Simulation summary

| formula | space group | system | functional | remark | result | observed |
|---|---|---|---|---|---|---|
| Y2HfS5 (yttrium hafnium sulfide) | C2/m, no. 12 | - | DFT-r2SCAN | - | mean atomic volume 25.8 A^3/atom | Y2HfS5 (Pnma): volume 19.96 Å³/atom (diffraction) |
| GaSbO4 (gallium antimonate) | P21/c, no. 14 | - | r2SCAN+rVV10 | - | bulk modulus K 212 GPa | - |
| intermetallic ZrWMo | Imma, no. 74 | (101) surface | DFT-PBEsol | - | electron work function 3.23 eV | - |
| BeCo35O36 (beryllium cobalt oxide) | Pm, no. 6 | - | r2SCAN+U | - | mean atomic volume 11.8 A^3/atom | - |
| Mn3In3HfSbO12 | R3, no. 146 | - | r2SCAN+U | - | maximum local magnetic moment 4.18 μB; Js 0.00 T; energy advantage of parallel spin alignment over the best alternative arrangement -11.5 meV per magnetic atom | - |
| AlGeTe | P-3m1 | - | DFT-HSE06 | - | computed bandgap 1.28 eV | - |
| VRu8Si7 (vanadium ruthenium silicide) | Pm-3m, no. 221 | - | DFT-r2SCAN | - | formation enthalpy -0.63 eV per atom | - |
| Li4Ba2SrBi4 | Immm | - | r2SCAN+rVV10 | - | density ρ 6.41 g/cm³; energy relative to the most stable decomposition products -4 meV atom⁻¹; atomisation energy per atom 3.04 eV per atom; DOS at the Fermi level 0.13 per eV per atom | - |
| BaBeH2F2 | Pnma, no. 62 | (001) surface | DFT-r2SCAN | - | VBM depth below vacuum 5.60 eV | - |
| Na2Li2ZnTeO6 | Fddd, no. 70 | (001) surface | DFT-r2SCAN | - | surface formation energy 0.50 J/m² | - |
| ZrGa | Cmcm | (101) surface | DFT-r2SCAN | - | electron work function 4.44 eV | - |
| Zr2Mo2C3 | C2/m | - | DFT-r2SCAN | - | modulus of elasticity in shear 116 GPa; Young's modulus (Y) 295 GPa | - |
| BiGa(BO3)2 | R-3 | (10-17) surface | DFT-r2SCAN | - | surface formation energy 0.70 J/m² | - |
| CaSnN2 (calcium tin nitride) | I41/amd, no. 141 | - | DFT-HSE06 | - | computed Eg^dir 2.30 eV; computed band gap including spin-orbit coupling 2.29 eV; density ρ 5.86 g/cm³; energy relative to the most stable decomposition products 106 meV atom⁻¹ | CaSnN2 (R-3m): band gap 2.3 eV (UV-vis diffuse reflectance) |
| K7AsS2 | Imma, no. 74 | (001) surface | HSE06, as a correction to r2SCAN+rVV10 | about 0.8 eV less on a face of like energy; the crystal distorts in a learned potential | ionization energy (HSE06) 2.76 eV; electron affinity χ of the lowest-energy surface calculated with HSE06 1.77 eV | - |
| ZnCN2 (zinc cyanamide) | I-42d, no. 122 | - | DFT-HSE06 | - | magnetic moment per atom 0.00 μB/atom | - |
| Rh5Si4 (rhodium silicide) | P21/m, no. 11 | (301) surface | DFT-r2SCAN | - | surface formation energy 1.92 J/m² | - |
| Na3Er4CuPd24O32 | Imm2, no. 44 | - | DFT-r2SCAN | - | mean atomic volume 11.9 A^3/atom | - |
| Sc3Ti4MoN8 (scandium titanium molybdenum nitride) | R-3m, no. 166 | - | DFT-r2SCAN | - | bulk modulus K 261 GPa | - |
| Sc5Zr11HgB30Bi | P3m1, no. 156 | - | DFT-r2SCAN | - | formation enthalpy -0.97 eV per atom | - |
| Ac2O2(CN2) | Cmce, no. 64 | - | DFT-r2SCAN | - | magnetic moment per atom 0.00 μB/atom | - |
| GeSi5 | Pbam, no. 55 | - | r2SCAN+rVV10 | - | magnetic moment per atom 0.00 μB/atom | - |
| HfSn4O10 (hafnium tin oxide) | Cmmm, no. 65 | - | DFT-r2SCAN | - | formation enthalpy -2.25 eV per atom | - |
| CaPbCdF6 | P-3m1 | - | r2SCAN+rVV10 | - | bulk modulus K 94 GPa | - |
| Li6CdGe3Te2S8 | C2, no. 5 | - | derived from HSE06, and from the study of doping limits (r2SCAN, against HSE06's band edges) | - | energy difference between the n-type and p-type doping limits 0.60 eV | - |
| Ta5WCrC5 (tantalum tungsten chromium carbide) | I4mm, no. 107 | - | DFT-r2SCAN | - | modulus of elasticity in shear 196 GPa; Young's modulus (Y) 488 GPa | - |
| NaBi3Se5 | C2/m | - | r2SCAN+rVV10 | - | mean atomic volume 28.2 A^3/atom | - |
| Mo2B9P13 | R3m, no. 160 | - | DFT-r2SCAN | - | mean atomic volume 12.8 A^3/atom | - |
| Th3ZrTiN5 (thorium zirconium titanium nitride) | Cm, no. 8 | - | DFT-PBEsol | - | weighted surface energy of the Wulff shape 1.26 J/m²; percentage of total facet area from the dominant form in the equilibrium morphology 59 %; flatness of the minimum-surface-energy crystal shape 1; equilibrium crystal shape (ECS) elongation 1.12; sphericity of the Wulff shape 0.84; formation energy of a 5 nm nanoparticle -1.465 eV per atom | - |
| Pb2MgTeO6 | R3, no. 146 | - | DFT-r2SCAN | - | formation enthalpy -1.62 eV per atom | - |
| Ti4GeBi2 | I4/mcm, no. 140 | - | DFT-r2SCAN | - | density ρ 8.11 g/cm³; energy relative to the most stable decomposition products 17 meV atom⁻¹; atomisation energy per atom 4.30 eV per atom; DOS at the Fermi level 0.56 per eV per atom | - |
| CaAl2ThO6 (calcium aluminum thorium oxide) | R32, no. 155 | - | DFT-r2SCAN | - | formation enthalpy -3.57 eV per atom | - |